At the rev-vdW-DF2 level, ordered Sn0.5Ge0.5O (space group P4/nmm) shows a unit-cell edge length a of 3.730 Å and a c-axis length of 9.224 Å.
According to DFT-PBE, the potassium zinc phosphide KZnP (space group P63/mmc) (-1% biaxial strain in the (0001) plane) has a unit-cell edge length a of 4.053 Å and a c-axis length of 10.33 Å. Experiment gives unstrained KZnP (P63/mmc) a = 4.09, c = 10.14 Å (diffraction).
At the DFT-PBE level, substitutional hafnium on the niobium site (site 1 of 3) in ordered Ta0.25Nb0.75P (space group P1) (on 1 of 9 sublattice sites) shows a unit-cell edge length a of 3.351 Å, a cell parameter along the b axis of 6.217 Å, a c-axis length of 6.703 Å, a mean dopant-site bond length (CN = 6) of 2.588 Å and a change in average atomic volume of 1.107 %.
At the DFT-r2SCAN level, GaAlPAs (space group Pmm2) shows a unit-cell edge length a of 3.936 Å, a cell parameter along the b axis of 3.936 Å and a c-axis length of 5.564 Å.
At the DFT-PBEsol level, NaH6Al3Se2O14 (space group R-3m) shows a unit-cell edge length a of 7.057 Å and a c-axis length of 17.08 Å.
According to DFT-PBE, substitutional cobalt on the gallium site in ordered In0.5Ga0.5N (space group P-4m2) (biaxial ε_∥ = -2% on (001), doping level 1/8) has a unit-cell edge length a of 3.312 Å, a c-axis length of 4.935 Å, a mean dopant-site bond length (CN = 4) of 1.962 Å and a change in average atomic volume of -0.153 %.
At the DFT-PBE level, the cobalt nickel silicide Co3NiSi8 (space group Cmmm) shows a unit-cell edge length a of 7.602 Å, a cell parameter along the b axis of 10.74 Å and a c-axis length of 3.790 Å.
According to DFT (LDA), ordered Ta0.5Nb0.5As0.5P0.5 (space group Imm2) has a unit-cell edge length a of 3.332 Å, a cell parameter along the b axis of 3.388 Å, a c-axis length of 11.39 Å, a density ρ of 9.811 g/cm3, an average nearest-neighbor distance ⟨d_NN⟩ of 2.528 Å and a min. internuclear distance of 2.502 Å.
According to DFT-PBE, Sn2SbCl (space group R-3m) has a unit-cell edge length a of 4.488 Å, a c-axis length of 21.10 Å, a density ρ of 5.340 g/cm3, an average nearest-neighbor distance ⟨d_NN⟩ of 3.103 Å and an average nearest-neighbor distance around Cl (CN = 6) of 3.192 Å.
According to DFT-PBEsol, substitutional gallium on the silicon site in Mg2SiO4 (space group Fd-3m) (x_Ga = 25%) has a unit-cell edge length a of 8.156 Å, a mean dopant-site bond length (CN = 4) of 1.856 Å and a change in average atomic volume of 2.950 %.
According to DFT (LDA), substitutional lithium on the zinc site (site 1 of 3) in magnesium zinc oxide MgZn5O6 (space group R3) (on 1 of 20 sublattice sites) has a unit-cell edge length a of 5.532 Å, a c-axis length of 15.42 Å, a mean dopant-site bond length (CN = 4) of 1.941 Å and a change in average atomic volume of -0.738 %.
According to DFT-PBEsol, HfTiSi4 (space group F222) has a unit-cell edge length a of 4.894 Å, a cell parameter along the b axis of 8.379 Å and a c-axis length of 8.689 Å.
According to DFT-PBE, a substitutional manganese atom in Si-I (on 1 of 54 sublattice sites) has a unit-cell edge length a of 5.478 Å, a mean dopant-site bond length (CN = 4) of 2.392 Å and a change in average atomic volume of 0.090 %.
According to DFT-PBEsol, intermetallic Co2Cu (space group P2/m) has a unit-cell edge length a of 4.324 Å, a cell parameter along the b axis of 2.454 Å, a c-axis length of 6.062 Å, a density ρ of 9.367 g/cm3, an average nearest-neighbor distance ⟨d_NN⟩ of 2.441 Å and a β angle of the conventional unit cell of 91.39 °.
At the DFT-r2SCAN level, the magnesium phosphide Mg3P2 (space group P-3m1) shows a unit-cell edge length a of 4.135 Å and a c-axis length of 6.528 Å.
At the DFT-PBEsol level, TlNaF2 (space group R-3m) shows a unit-cell edge length a of 3.493 Å, a c-axis length of 18.46 Å, a density ρ of 6.779 g/cm3, an average nearest-neighbor distance ⟨d_NN⟩ of 2.458 Å and a min. internuclear distance of 2.368 Å.
At the DFT-PBE level, substitutional fluorine on the oxygen site in CuBiOTe (space group P4/nmm) (on 1 of 8 sublattice sites) shows a unit-cell edge length a of 4.068 Å, a c-axis length of 9.750 Å, a mean dopant-site bond length (CN = 4) of 2.529 Å and a change in average atomic volume of 0.555 %.
According to DFT-PBE, ordered Zr0.75Ti0.25N (space group Pm-3m) has a unit-cell edge length a of 4.529 Å.
At the DFT-r2SCAN level, the yttrium scandium nitride YSc5N6 (space group P2/m) shows a unit-cell edge length a of 5.613 Å, a cell parameter along the b axis of 3.238 Å and a c-axis length of 7.930 Å.
According to DFT-r2SCAN, substitutional cadmium on the tin site in intermetallic Au2In3Sn (space group R3m) (on 1 of 4 sublattice sites) has a unit-cell edge length a of 4.665 Å, a c-axis length of 22.86 Å, a mean dopant-site bond length (CN = 4) of 2.868 Å and a change in average atomic volume of -0.772 %.
According to DFT-PBE, substitutional bismuth on the ruthenium site in marcasite-type RuTe2 (space group Pnnm) (on 1 of 8 sublattice sites) has a unit-cell edge length a of 5.469 Å, a cell parameter along the b axis of 6.618 Å, a c-axis length of 4.148 Å, a mean dopant-site bond length (CN = 6) of 3.013 Å and a change in average atomic volume of 6.931 %.
At the r2SCAN+D3(BJ) level, substitutional chlorine on the tellurium site in ordered PtS0.5SeTe0.5 (space group P3m1) (x_Cl = 25%) shows a unit-cell edge length a of 3.740 Å, a c-axis length of 10.37 Å, a mean dopant-site bond length (CN = 3) of 2.563 Å and a change in average atomic volume of 0.422 %.
At the DFT-PBEsol level, a nanosheet of tin platinum sulfide SnPtS4 shows a unit-cell edge length a of 3.593 Å, a cell parameter along the b axis of 6.206 Å, an average nearest-neighbor distance ⟨d_NN⟩ of 2.411 Å, a thickness t measured between outermost atomic centres of 2.797 Å and an average nearest-neighbor distance around Pt (CN = 6) of 2.384 Å.
According to DFT-PBE, Ga substituting for Ge in WGe2 (space group I4/mmm) (1 in 18) has a unit-cell edge length a of 3.343 Å, a c-axis length of 8.291 Å, a mean dopant-site bond length (CN = 10) of 2.749 Å and a change in average atomic volume of -0.120 %.
At the DFT-PBEsol level, Hg substituting for In in InGa2AlO6 (space group R3) (1 in 4) shows a unit-cell edge length a of 5.082 Å, a c-axis length of 13.62 Å, a mean dopant-site bond length (CN = 6) of 2.286 Å and a change in average atomic volume of 0.723 %.
According to DFT-r2SCAN, substitutional chlorine on the tellurium site (site 1 of 2) in scandium telluride ScTe (space group P63/mmc) (x_Cl = 25%) has a unit-cell edge length a of 4.119 Å, a c-axis length of 13.24 Å, a mean dopant-site bond length (CN = 6) of 2.841 Å and a change in average atomic volume of -4.675 %.
At the DFT-PBEsol level, substitutional lead on the niobium site (site 5 of 5) in ordered Ta0.375Nb0.625N (space group Pm) (x_Pb = 10%) shows a unit-cell edge length a of 5.163 Å, a cell parameter along the b axis of 5.577 Å, a c-axis length of 5.969 Å, a mean dopant-site bond length (CN = 6) of 2.418 Å and a change in average atomic volume of 2.875 %.
According to DFT-PBEsol, Ba2H3NO6 (space group P-62m) has a unit-cell edge length a of 6.891 Å and a c-axis length of 3.757 Å. Measurements on Ba2H3NO6 (P-62m) find a = 6.907, c = 3.803 Å (single crystal, single-crystal X-ray diffraction).
According to DFT-PBEsol, Li substituting for Ag (site 2 of 3) in AuAg5 (space group P-3m1) (1 in 20) has a unit-cell edge length a of 2.871 Å, a c-axis length of 13.98 Å, a mean dopant-site bond length (CN = 12) of 2.855 Å and a change in average atomic volume of -0.467 %.
At the r2SCAN+D3(BJ) level, Hf2Sn2S3Se5 (space group Pm) shows a unit-cell edge length a of 6.525 Å, a cell parameter along the b axis of 3.727 Å and a c-axis length of 12.26 Å.
At the DFT (LDA) level, the lead tin telluride PbSnTe2 (space group R-3m) shows a unit-cell edge length a of 4.464 Å, a c-axis length of 21.91 Å, a density ρ of 7.656 g/cm3, an average nearest-neighbor distance ⟨d_NN⟩ of 3.142 Å and a min. internuclear distance of 3.126 Å.
According to DFT-PBE, substitutional hafnium on the molybdenum site in intermetallic WMoCuAl5 (space group P4/mmm) (on 1 of 4 sublattice sites) has a unit-cell edge length a of 3.798 Å, a c-axis length of 8.359 Å, a mean dopant-site bond length (CN = 12) of 2.855 Å and a change in average atomic volume of 1.881 %.